Q: What does PET-OMat-S+D3(BJ) (machine-learned potential) give for InYAlN3 (space group P21)?
A: The polycrystalline shear modulus in the Voigt-Reuss-Hill approximation is 52.81 GPa, the polycrystalline Young's modulus (Hill) is 140.9 GPa, the Poisson's ratio (Voigt–Reuss–Hill average) is 0.334, the longitudinal sound velocity vl (polycrystalline) is 6.324 km s⁻¹, the S-wave velocity of the polycrystalline material is 3.155 km s⁻¹ and the Debye temperature (elastic) is 434.9 K.

Task: estimate the PET-OMAD-S (machine-learned potential) result for L12 TaCo3.
Answer: volume 11.5 Å³/atom
Measurements on it find a volume of 12.36 Å³/atom (diffraction).

Task: estimate the PBE result for Cu2ReMoO6 (space group R-3).
Answer: average DOS within approximately ±0.2 eV of the Fermi level 0.557 states/eV per atom

Q: What does PBE+U give for BaMn2Ga2O6 (space group I-42m)?
A: The total magnetic moment per atom is 0.00 Bohr magnetons per atom.